Computed values

According to r²SCAN, NaBiHf2O6 [P4/mmm] (remark: doubtful) has a hole mass (harmonic mean over directions) of 1.645 m_e.
When GaP (F-43m) is measured, the volume is 20.24 Å³/atom (diffraction). According to GFN1-xTB (tight binding), GaP [R-3m] has a volume of 23.6 Å³ per atom.
At the AM05 level, a two-dimensional (2D) nanosheet of HfTaSSe3 (biaxially strained in plane by +1.6%) shows a density of states within about 0.2 eV of the Fermi level of 0.354 states/eV per atom.
Experimentally, S (orthorhombic, Fddd) has a band gap of 2.6 eV. According to PBE, S (sulphur) [P3221] has a calculated band gap of 1.71 eV.
According to WC, In5Ga3P3Sb5 [Pm] (remark: doubtful: it includes the strain energy of another functional's geometry) has a formation energy of -0.10 eV per atom.
In experiments on KCoF3 (Pm-3m) at ambient pressure, the volume is 13.49 Å³/atom (diffraction). At the PBEsol level, KCoF3 (potassium cobalt trifluoride) [P4/mmm] (P = 3 GPa) shows a volume of 12.7 Å³ per atom.
In experiments on Ta (Im-3m), the transverse speed of sound is 2.031 km/s (298 K, quasi-isotropic) and the Debye temperature is 240 K (compiled low-temperature limit). At the PBEsol level, bcc tantalum metal (remark: doubtful) shows a transverse speed of sound in a polycrystal of 1.983 km/s and an elastic Debye temperature of 255.1 K.
According to PET-OMat-S (machine-learned potential), SrIn2S4 (strontium thioindate) [Cccm] (strained +1.5% in shear between [010] and [100]) has an energy relative to the unstrained cell of 0.301 meV/atom and a shear stress of 0.238 GPa.